Simulation summary

## ZrSe2 in P-3m1, under +1% of biaxial strain in the (0001) plane
PBE+D3(BJ) results
lattice constant a: 3.776 Å
lattice constant c: 6.012 Å
experiment: unstrained ZrSe2 (P-3m1): a = 3.766, c = 6.15 Å